Calculated properties

| Compound | Symmetry | System | Method | Remark | Result | observed |
|---|---|---|---|---|---|---|
| tetragonal Ti3MoGa2 | P4/mmm | In incorporated on the Ga sublattice, substitution level 1/8 | DFT-r2SCAN | - | N(E) within ~0.4 eV of E_F 0.648 states/eV per atom | - |
| La2Ir | P-3m1 | (10-10) surface, 10.9 Å film | vdW-DF | - | theoretical band gap E_g 0.00 eV | - |
| tetragonal strontium gallium sulfide | I422 | - | DD-r²SCANH | - | median photon energy hν for optical transitions 8.148 eV | - |
| trigonal Y3CoAl3Si2 | P31m | neutral Co-on-Al antisite defect, supercell size: 27 atoms | DFT-r2SCAN | - | average outward breathing displacement of the defect's nearest neighbours -0.043 Å; largest displacement of a host atom 0.134 Å | - |
| monoclinic Ta2VO6 | C2/m | - | DFT-r2SCAN | - | maximum site-projected spin moment 2.631 Bohr magnetons | - |
| monoclinic Zr2MoN3 (100) surface | C2/m | film thickness 11.4 Å | DFT-HSE06 | - | N(E) within ~0.2 eV of E_F 0.254 states/eV per atom | - |
| Bi3Sb3Se4S2Te3 | P1 | - | PET-OMat-S+D3(BJ) (machine-learned potential) | - | E_f -0.26 eV per atom | - |
| orthorhombic Ba5SSe4 (100) surface | Immm | film thickness 6.9 Å | HISS | - | valence band maximum below the vacuum level 4.23 eV | - |
| monoclinic AuZn5 (001) surface | P21/m | film thickness 11.3 Å | optB88-vdW | doubtful | N(E) within ~0.2 eV of E_F 0.255 states/eV per atom | - |
| tetragonal LaMn2BSi2 | P4/mmm | - | DFT-PBEsol | - | N(E) within ~0.4 eV of E_F 0.619 states/eV per atom; near-E_F spin polarization -15.70 %; maximum site-projected spin moment 0.512 Bohr magnetons | - |
| monoclinic Pb6S2TeSe3 | Cm | - | HISS | doubtful | hole effective mass (harmonic mean over directions) 0.139 m_e | - |
| monoclinic Mn2Cl2BrI | Cm | neutral Mn self-interstitial, supercell size: 24 atoms | r²SCAN+rVV10 | - | largest displacement of a host atom 0.318 Å | - |
| cubic ZrRuRhGa (110) surface | F-43m | film thickness 4.4 Å | rev-vdW-DF2 | doubtful: it includes the strain energy of another functional's geometry | surface formation energy 2.05 J/m2 | - |
| tetragonal BaAu3Si | I4mm | - | TM | - | N(E) within ~0.2 eV of E_F 0.420 states/eV per atom | - |
| ScTiN | Pnma | (100) surface, 10.6 Å film | optB86b-vdW | doubtful: the cells may differ in a second way, such as a distortion that only some of them made, so their differences needn't come from the stated change | WF 3.53 eV | - |
| orthorhombic In4PAs3 | Pmn21 | neutral As vacancy (site 2 of 3), 32-atom cell, chemical potentials of the pure elements | PET-OMAD-S (machine-learned potential) | - | formation energy E_f 2.09 eV | - |
| alpha-tungsten monocarbide | - | - | DFT-r2SCAN | - | lattice constant a 2.913 Å; cell length c 2.836 Å | a = 2.9, c = 2.83 Å (hexagonal) |
| triclinic Cu3AgCd2Ge2S2Te6 | P1 | - | DFT-HSE06 | - | V/N 27.2 Å³/atom | - |
| V5Se2S2 | C2/m | neutral S-on-Se antisite, 27-atom cell, from the pure elements | DFT-r2SCAN | - | formation energy E_f -0.64 eV | - |
| monoclinic Mo2S2SeTe | Pm | free-standing 2D crystal, 4-layer stack | r²SCAN+D3(BJ) | - | cleaving energy 0.51 J/m2 | - |
| monoclinic Rb2TcBr2I4 (001) surface | C2/m | film thickness 12.6 Å | HISS | - | N(E) within ~0.2 eV of E_F 0.491 states/eV per atom | - |
| In3GaP4 | R3m | neutral Ga vacancy (site 1 of 2), 48-atom cell, from the pure elements | DFT-r2SCAN | doubtful: it includes the strain energy of another functional's geometry | formation energy E_f 4.69 eV | - |
| ilmenite-type zinc metatitanate | R-3 | Re incorporated on the Zn sublattice, substitution level 1/8 | DFT-HSE06 | doubtful: the cell's symmetry or starting geometry may have kept it from a lower structure | theoretical E_LUMO − E_HOMO 0.000 eV | - |
| monoclinic CaVAs2O8 | C2/m | - | DFT-r2SCAN | - | electron effective mass 2.62 m_e | - |
| trigonal HfMoN2 | P312 | In incorporated on the Mo sublattice (site 3 of 3), substitution level 1/9 | DFT-PBEsol | - | N(E) within ~0.4 eV of E_F 0.331 states/eV per atom | - |
| tetragonal Ge3Si5 | I-42m | neutral Si vacancy (next to 3 Ge and 1 Si), supercell size: 64 atoms | DFT-HSE06 | doubtful | total spin magnetic moment of the cell 2 Bohr magnetons | - |
| Si8C7Ge | Pmm2 | B substituting for C (site 2 of 5), 1 in 14 | MACE-MPA-0 (machine-learned potential) | - | substitution energy E_sub 0.90 eV | - |
| infinite-layer CaCuO2 | - | Sn incorporated on the Cu sublattice, Sn doping level: 25% | HISS | - | N(E) within ~0.4 eV of E_F 0.167 states/eV per atom | - |
| BaGa2Al4 | - | (110) film, about 9 Å thick (on the ordered crystal's own axes) | DFT-PBEsol | - | lattice constant a 4.430 Å; lattice constant b 7.611 Å; mean nearest-neighbour (NN) spacing 2.712 Å; thickness d from the bottommost to the topmost atom 7.551 Å | - |
| monoclinic palladium(II) selenite | C2/m | free-standing 2D crystal, 3-layer stack | MS0 | - | theoretical band gap E_g 0.91 eV | PdSeO3 (P21/m): optical gap = 2.71 eV (nanostructure, 2 layers, UV-vis absorption) |
| trigonal MgLaNi2As2 | P-3m1 | - | DFT-r2SCAN | - | E_f -0.86 eV per atom | - |
| monoclinic Co8PdPtNi4 | Pm | - | DFT-r2SCAN | - | E_f 0.04 eV per atom | - |